According to PW91, NaMgPt4 (P-6, #174) has a calculated band gap of 0.00 eV.
According to MACE-MPA-0 (machine-learned potential), BGaAlP3 (Imm2, #44) has a shear modulus (Hill average) of 42.49 GPa, a Young's modulus (Hill average) of 109.7 GPa, a Poisson's ratio (Hill average) of 0.291, a Vickers hardness (empirical estimate) of 6.415 GPa, a longitudinal speed of sound in a polycrystal of 6.741 km/s and a transverse speed of sound in a polycrystal of 3.660 km/s.
At the HSE06@PBE level, AgBiO2 (Pmc21) (+2% biaxial strain in the (001) plane, other dimensions held) (remark: doubtful: the k-points may have missed a band edge, or a crossing of bands) shows a calculated band gap of 1.78 eV.
At the rev-vdW-DF2 level, alpha-SnSe shows a bulk modulus of 30 GPa. As measured, SnSe (Pnma) has a bulk modulus of 31.1 GPa (alpha-SnSe, GeS type, orthorhombic Pnma, synchrotron powder XRD in DAC).
According to MACE-MPA-0 (machine-learned potential), TaSiC2 (P3m1, #156) (remark: without LO-TO splitting) has a highest zone-center phonon of 723 cm⁻¹.
According to PBE+D3(BJ), ordered AlTe0.5Se0.5 (R3m, #160) (lattice fixed to that of Ga2TeSe) has a calculated smallest direct gap of 0.902 eV.
According to revPBE+D3(BJ), SnCdO2 (Cm, #8) (ordered Cm structure with 33% unlike-atom pairs) (remark: doubtful: it includes the strain energy of another functional's geometry) has an energy relative to the Cm order with 100% unlike pairs of 96.52 meV/atom.
At the DFT (PBE) level, Pb5Sn2S5Se2 (R3m, #160) ((10-10) plane strained biaxially by -1.5%) shows a volume of 26.8 Å³ per atom.
At the DFT-LDA level, ordered Sn0.5Ge0.25Si0.25 (Cm, #8) (ε_[100] = +0.8%, uniaxial) shows a density of states within about 0.4 eV of the Fermi level of 0.070 states/eV per atom.
At the DFT (PBEsol) level, YAl3InN5 (Imm2, #44) (lattice fixed to that of YSc3InN5) (remark: doubtful) shows a hole mass (harmonic mean over directions) of 0.347 m_e.
At the PET-OMAD-S+D3(BJ) (machine-learned potential) level, Au5HI4 (I4/mmm, #139) (remark: without LO-TO splitting) shows a highest zone-center phonon of 352 cm⁻¹.
At the DFT (PBE) level, RbYOTe (Pmm2, #25) ((001) plane strained biaxially by -2.25%) shows a lowest optical phonon at the zone centre (negative if imaginary) of 43.43 cm⁻¹.
At the DFT-LDA level, TiTaGe2Si2 (F222, #22) (ε_[100] = -0.75%, uniaxial) shows a calculated band gap of 0.00 eV.
At the rev-vdW-DF2 level, InAl5Sb6 (P3m1, #156) shows a formation energy of -0.17 eV per atom.
At the GFN1-xTB (tight binding) level, Ge2Si (P3m1, #156) (ε_[11-20] = -0.75%, uniaxial) shows a calculated smallest direct gap of 0.277 eV.
According to PET-OMat-S (machine-learned potential), TiMoAl4 (F222) has a lowest optical phonon at the zone centre (negative if imaginary) of 19.88 cm⁻¹.
According to PET-OMat-S+D3(BJ) (machine-learned potential), WMo3S8 (Pmm2) (+1.2% biaxial strain in the (010) plane) has a volume of 17.9 Å³ per atom.
According to DFT (PBE), ordered Mg0.25Zn0.75O (P3m1, #156) ((0001) plane strained biaxially by +3%) has a strain normal to the (0001) plane of -3.155 %.
According to r²SCAN+D3(BJ), Ba2SiO4 (Pnma, #62) (under 6 GPa pressure) has a calculated smallest direct gap of 5.645 eV.
At the PET-OMat-S (machine-learned potential) level, Zr3Si3N8 (R3, #146) shows a lowest optical phonon at the zone centre (negative if imaginary) of 107.2 cm⁻¹.
According to PBE+D3(BJ), VW3S4Se4 (P3m1, #156) (lattice fixed to that of TaW3S4Se4) has a magnetic moment of 0.07 μB per atom.
According to vdW-DF-cx, ZrPCl (P-4m2) (at 0.5 GPa) has an electron effective mass of 0.22 electron masses.
At the PET-OMat-S (machine-learned potential) level, Ir2P (Fm-3m, #225) (remark: without LO-TO splitting) shows a highest zone-center phonon of 303 cm⁻¹.
According to DFT-LDA, Ba2BiTaO6 (P4/mmm) (at 4 GPa) has a volume of 14.9 Å³ per atom.
According to WC, Hf2TiMoC4 (C2/m, #12) has a density of states within about 0.2 eV of the Fermi level of 0.350 states/eV per atom.
At the DFT (PBEsol) level, ordered Si0.5Ge0.5 (I-4m2, #119) shows a formation energy of 0.02 eV per atom.
At the DFT (PBEsol) level, MnS2 (Fd-3m, #227) (ε_[111] = +1.5%, uniaxial) shows a magnetic moment of 0.94 μB per atom.
According to DFT (PBE), alpha-Al2O3 (R-3c) has a formation energy of -2.97 eV per atom. In experiments on it, the formation enthalpy is -1675 kJ/mol (corundum).
At the PBE+D3(BJ) level, HfGe2TiO8 (Pmm2) shows a formation energy of -2.34 eV per atom.
According to DFT (PBE), EuMnO2 (R-3m, #166) (remark: not the ground state) has a volume of 13.6 Å³ per atom.
At the DFT (PBEsol) level, La2ZnTiO6 (R-3, #148) (remark: doubtful) shows a hole mass (harmonic mean over directions) of 0.959 m_e.
At the DFT (PBEsol) level, Pb2ZrTiO6 (R3m) shows a hole mass (harmonic mean over directions) of 0.615 m_e.